Calculated properties

* lead oxide PbO (Imm2), +0.8% (001) biaxial strain: HSE06 calculated energy gap 2.00 eV; vs measured: unstrained PbO (phase not stated): band gap 2.8 eV
* CuOScSe (P4/nmm): HSE06 calculated direct gap Eg,dir 2.415 eV
* Ag2Pb2S3 (C2/m): r²SCAN me* 0.28 m_e
* rhombohedral S2W, under biaxial strain of +4.5% in the (0001) plane, other dimensions fixed: LDA calculated energy gap 0.33 eV; vs measured: unstrained S2W (3R, R3m): optical gap 2.07 eV
* barium scandium gold telluride BaScAuTe3 (Cmcm): PBEsol formation energy from the elements -1.13 eV per atom
* YLuV2Se8 (I-4), -0.75% biaxial strain in the (001) plane: BLYP strain energy Es 0.700 meV per atom, avg. in-plane stress (+ = tension) -0.592 GPa
* sodium rhodium sulfide NaRhS2 (R-3m): LDA me* 0.34 m_e
* silver copper fluoride AgCuF6 (R-3): HSE06 largest local magnetic moment (spin contribution) 1.249 Bohr magnetons
* Al3AsInSb3 (Pm): LDA (remark: doubtful: it includes the strain energy of another functional's geometry) formation energy from the elements -0.16 eV per atom
* Sc2Se3 (P21/m): SCAN+rVV10 volume 24.3 Å3/atom
* BrF2K (P6_3/mmc): PET-MAD-S 1.6 (machine-learned potential) minimum optical phonon frequency ω_min at the Γ point (imaginary modes negative) -27.89 1/cm
* Sc2AuAl3 (R-3m): PBEsol bulk modulus K 106 GPa
* scandium telluride Sc2Te (P6_3mc): LDA volume 24.5 Å3/atom
* magnesium barium silicide MgBaSi (P4/nmm): M06-SX density of states N(E) averaged over approximately EF ± 0.2 eV 0.461 states/eV per atom
* tantalum hafnium vanadium carbide TaHf4VC3 (P3m1): PET-OMat-S (machine-learned potential) volume 15.0 Å3/atom
* ILaO4Sb2 (P4/mmm): r²SCAN (remark: without LO-TO splitting) highest phonon wavenumber at q = 0 (without LO–TO splitting) 511 1/cm
* gamma-NOTa: mTASK calculated direct gap Eg,dir 3.370 eV; vs measured: smallest direct gap 2.59 eV (powder, optical)
* CsRbTe2 (Pmc21), +2% biaxial strain in the (001) plane: PET-OMat-S+D3(BJ) (machine-learned potential) minimum optical phonon frequency ω_min at the Γ point (imaginary modes negative) 25.18 1/cm
* Ru7Ir intermetallic (P-6m2): r²SCAN basal-plane resistivity due to electron-phonon scattering at 300 K 7.477 μΩ-cm, 300 K lattice-scattering resistivity along c 8.147 μΩ-cm, λep 0.447, electronic MFP λe (T = 300 K) 7.674 nm
* beryllium cadmium telluride BeCd2Te3 (P3m1), +1.2% (0001) biaxial strain: GW (G₀W₀@r2SCAN) calculated direct gap Eg,dir 2.113 eV
* WTiSi4 (P4/nmm): HSE03 volume 13.7 Å3/atom
* AlAs3Ga3Sb (Pmm2): GFN1-xTB (tight binding) minimum optical phonon frequency ω_min at the Γ point (imaginary modes negative) 27.73 1/cm
* CuF6P (Fm-3m): PBEsol formation energy from the elements -2.15 eV per atom
* LaPdGa3 intermetallic (I4mm): AM05 density of states N(E) averaged over approximately EF ± 0.2 eV 0.449 states/eV per atom